Computed values

formula & symmetry & system & theory & remark & result & measured \\
\hline
Pd2CaAs2 & I4/mmm, No. 139 & in the CaFe2As2 lattice & DFT-PBEsol & - & density of states within about 0.2 eV of the Fermi level 0.407 states/eV per atom & - \\
L12 Cu3Pd & - & - & EAM (force field) & - & volume 12.7 Å³ per atom & volume = 12.56 Å³/atom (diffraction) \\
zinc-blende BeSe & F-43m & at 5 GPa & DFT (LDA) & without LO-TO splitting & highest zone-center phonon frequency 560 cm⁻¹ & BeSe (F-43m): highest zone-centre phonon = 501 cm⁻¹ (film, Raman scattering) \\
Li4Cl3F & Pm-3m, No. 221 & - & DFT-PBEsol & - & shear modulus (Hill average) 26.20 GPa; Young's modulus (Hill average) 64.25 GPa; highest zone-centre vibration of the computed cell 338.9 cm⁻¹; Poisson's ratio (Hill average) 0.226; longitudinal speed of sound in a polycrystal 5.821 km/s; transverse speed of sound in a polycrystal 3.462 km/s & - \\